Simulation summary

Within GGA-PBE, lawrencite (FeCl2) (R-3m) is found to have a lattice constant c of 20.502 Å. As measured, it has a = 3.593, c = 17.58 Å (lawrencite, rhombohedral).
Cs$_3$Bi$_2$I$_6$Cl$_3$ (#164) was studied in r2SCANh, where its volume equals 43.4 Å³ per atom.
CuSiO$_3$·H$_2$O dioptase was studied in r2SCAN+D3, where its spin moment of Cu equals 0.70 μB.
ScAu (Pm-3m) was studied in SCAN, where its formation energy equals -1.07 eV per atom. When ScAu (Pm-3m) is measured, the formation enthalpy is -152 kJ/mol.